DFT results

r2SCAN gives B3PAs2 (Imm2) (+0.8% biaxial strain in the (100) plane) a calculated band gap of 1.25 eV.
HSEsol predicts that Bi2RuScO6 (P4/mmm) (at 8 GPa) has a calculated band gap of 0.00 eV.
HSE06@PBE gives defect chalcopyrite Ga2HgSe4 a calculated band gap of 1.78 eV. When it is measured, the band gap is 1.95 eV (300 K, unpolarized, optical absorption).
GW (G0W0 from PBEsol) gives chalcopyrite NaPN2 (I-42d) (-0.8% biaxial strain in the (001) plane) a calculated band gap of 6.51 eV.
HSE06@PBE gives M'-TaYO4 (biaxially strained by -0.8% in the (001) plane) a calculated band gap of 5.92 eV. When TaYO4 (P2/c) is measured, the optical gap is 5.1 eV (at an unstated temperature, from absorption and luminescence, on a powder).
HSE06@PBE predicts that Al6P5As (P3m1) (-1% biaxial strain in the (0001) plane) has a calculated band gap of 1.86 eV.
r2SCAN gives NaSb (Fm-3m) a calculated band gap of 0.00 eV. As measured, NaSb (monoclinic, P21/c) has a band gap of 0.8 eV (approximate).
PBE gives monoclinic GaInO3 (biaxially strained by -3% in the (001) plane) a calculated band gap of 1.82 eV. Experimentally, unstrained GaInO3 (β-Ga2O3 type, C2/m) has a band gap of 3.3 eV (approximate).
HSE06 predicts that BeLa2Sb2Te (P-6m2) has a calculated band gap of 1.23 eV.
GW (G0W0 from PBE) predicts that ScInN2 (P4/mmm) (+3% uniaxial strain along [001], other dimensions held) has a calculated band gap of 0.89 eV.
PW91 predicts that ZrSi2O6 (C222, #21) has a calculated band gap of 5.11 eV.
GW (G0W0 from PBE) predicts that Al4Te2SeS (P3m1, #156) (+2% uniaxial deformation along [1-100]) has a calculated band gap of 1.55 eV.